DFT results

At the rev-vdW-DF2 level, a (11-20)-oriented C2 Si1 Ta1 surface (space group #160) (4.8 Å film) shows an average DOS within approximately ±0.2 eV of the Fermi level of 0.286 states/eV per atom.
At the PBE level, a (10-10) film of NbN (about 8 Å thick, with Ta for the outermost Nb) shows a mean nearest-neighbour distance of 2.148 Å, a thickness t measured between outermost atomic centres of 6.443 Å and a substituent–host NN distance in the slab of 2.113 Å.
According to PBE, a (110)-oriented Hf1 O4 Si1 surface (space group #216) (8.8 Å film) has a mean nearest-neighbour distance of 1.686 Å, a distance between the top and bottom atomic planes of the slab of 8.750 Å and a minimum nearest-neighbour distance of 1.558 Å.
According to PBE, Ga1 In4 Sb5 (space group #160) has a unit-cell edge length a of 4.637 Å, a unit-cell parameter c of 56.76 Å, a density of 5.362 g/cc, a mean nearest-neighbour distance of 2.817 Å and a minimum nearest-neighbour distance of 2.702 Å.
At the r²SCAN level, Pb2 S1 Se1 (space group #166) (remark: doubtful: it includes the strain energy of another functional's geometry) shows an enthalpy of formation of -0.69 eV/atom.
At the PBEsol level, the (11-20) surface of TaWC (space group P3m1) (6.1 Å film) shows an E_vac − E_F of 4.07 eV.
At the PBE0@PBE level, cubic Na3SbSe4 (space group I-43m) shows a calculated gap between the highest occupied and lowest unoccupied levels of 2.525 eV.
According to MACE-MPA-0+D3(BJ) (machine-learned potential), Al1 In1 N4 Sc2 (space group #8) has an enthalpy of formation of -1.30 eV/atom.
According to PBEsol, a (11-20)-oriented Ni1 Se1 Te1 surface (space group #156) (3.7 Å film) has a CBM depth below vacuum of 4.31 eV.
In experiments on TiN (Fm-3m), the volume is 9.49 Å³/atom (diffraction). At the PET-MAD-S 1.6 (machine-learned potential) level, rock-salt TiN (space group #225) shows a volume per atom of 9.5 Å3/atom.
According to PBEsol, substitutional C on the N site (C(N)) in Ca2 N1 (space group #166) (25% C) has an average DOS within approximately ±0.4 eV of the Fermi level of 0.402 states/eV per atom.
According to PBE, the (100) surface of rutile MoO2 (space group P42/mnm) (11.7 Å film) (remark: doubtful) has an average DOS within approximately ±0.2 eV of the Fermi level of 0.377 states/eV per atom, a spin polarization near the Fermi level of 31.62 % and a maximum spin magnetic moment on a single atom of 1.780 Bohr magnetons.
According to LDA, S8 Sn2 Ti1 Zr1 (space group #3) has an enthalpy of formation of -1.00 eV/atom.
According to r²SCAN, substitutional Sb on the Si site (Sb(Si)) (site 2 of 7) in Ge8 Si7 Sn1 (space group #1) (1 in 14) has a calculated largest energy gap near the Fermi level of 0.522 eV and a calculated gap between the highest occupied and lowest unoccupied levels of 0.000 eV.
In experiments on Nb3Pb (Pm-3n), the band gap is 0 eV (A15, a metal, no gap). At the WC level, A15 Nb3Pb (space group #223) shows a calculated band gap of 0.00 eV.
According to AM05, YSe (space group Immm) has an average DOS within approximately ±0.4 eV of the Fermi level of 0.476 states/eV per atom.
According to r²SCAN, a (100)-oriented Ba1 F1 P1 Zn1 surface (space group #129) (4.2 Å film) has an IP of 4.21 eV.
At the r²SCAN level, a neutral C-on-Si antisite (C(Si)) (site 5 of 5) in C6 Si5 Sn1 (space group #8) (24-atom cell) shows a calculated largest energy gap near the Fermi level of 1.033 eV and a calculated gap between the highest occupied and lowest unoccupied levels of 1.033 eV.
According to MACE-MPA-0 (machine-learned potential), a (101)-oriented Ba1 P2 Ru2 surface (space group #139) (7.6 Å film) has a surface energy γ of 1.28 J m⁻².
According to MACE-MPA-0 (machine-learned potential), Co1 Mo3 Ta3 W2 (space group #146) has a G_H of 90.03 GPa, an E_VRH of 242.3 GPa, a frequency of the highest optical mode at Γ in the computed cell of 206.2 cm-1 and an energy of mixing ΔE_mix (reference states: TaWMo and TaCoMo, both in space group P3m1) of 25.00 meV atom⁻¹.
At the PBEsol level, substitutional P on the C site (P(C)) in Hf2CH (space group #166) (1 in 7) shows an average DOS within approximately ±0.4 eV of the Fermi level of 0.439 states/eV per atom.
As measured, InAs (F-43m) has an ionisation energy of 5.42 eV. According to PBE, the (10-10) surface of wurtzite InAs (space group P63mc) (3.8 Å film) has an IP of 5.05 eV.
Experiment gives SiO2 (amorphous) an ionisation energy of 9.4 eV. At the HSE06@PBE level, the (101) surface of stishovite (SiO2) (space group #136) (9.0 Å film) shows an IP of 8.40 eV.
According to PBE, a (110)-oriented Cd1 In1 Li1 Ni1 surface (space group #216) (4.5 Å film) has an average DOS within approximately ±0.2 eV of the Fermi level of 0.641 states/eV per atom.
At the PBE level, a neutral B interstitial in Ga3BAs4 (space group P-43m) (32-atom cell) shows a maximum change in position of a host atom of 0.772 Å.
According to WC, a neutral S vacancy (V(S)) in 2H-LiNbS2 (32-atom cell, from the pure elements) (remark: doubtful: it includes the strain energy of another functional's geometry) has an E_form of 4.19 eV.
According to PBE, substitutional S on the As site (S(As)) in ZB GaAs (1 in 16) has a unit-cell edge length a of 5.759 Å, a mean dopant–neighbour distance over the 4 closest atoms of 2.512 Å and a change in average atomic volume of 0.648 %.
According to PBE, a neutral Ga vacancy in In2GaAlN4 (space group Pm) (32-atom cell) has a net spin magnetic moment per cell of 3 Bohr magnetons and a maximum spin magnetic moment on a single atom of 0.460 Bohr magnetons.
At the PW91 level, Bi4Se3S3 (space group P2/m) shows a CBM effective mass of 0.15 mₑ.
According to PBEsol, substitutional Fe on the Cu site (Fe(Cu)) in B2 CuZn (12.5% Fe) has a unit-cell edge length a of 2.900 Å, a mean dopant–neighbour distance over the 8 closest atoms of 2.502 Å and a change in average atomic volume of -0.619 %.
At the r2SCAN+SOC level, Li1 Pt2 Sn1 (space group #194) shows an average DOS within approximately ±0.2 eV of the Fermi level of 0.382 states/eV per atom.
According to PBE, Ir4 Mo2 Nb1 Si4 Ta1 (space group #6) (remark: doubtful) has an enthalpy of formation of -0.68 eV/atom.